TaGe (No. 141) was studied in MS2, where its density of states within about 0.2 eV of the Fermi energy equals 0.781 states/eV per atom and its mean Fermi velocity ⟨vF⟩ equals 4.444 10⁵ m/s. Ba2MgB2S6 (C2/m) was studied in WC, where its cell volume per atom equals 21.9 Å³/atom. Measurements on PbO (P4/nmm) find a volume of 19.65 Å³/atom (30 K, diffraction). Within rev-vdW-DF2, plumbous oxide (No. 31) is found to have a cell volume per atom of 19.1 Å³/atom. Within v2-sregTM, PbSi3Ge4 (R3m) is found to have a density of states within about 0.2 eV of the Fermi energy of 0.133 states/eV per atom.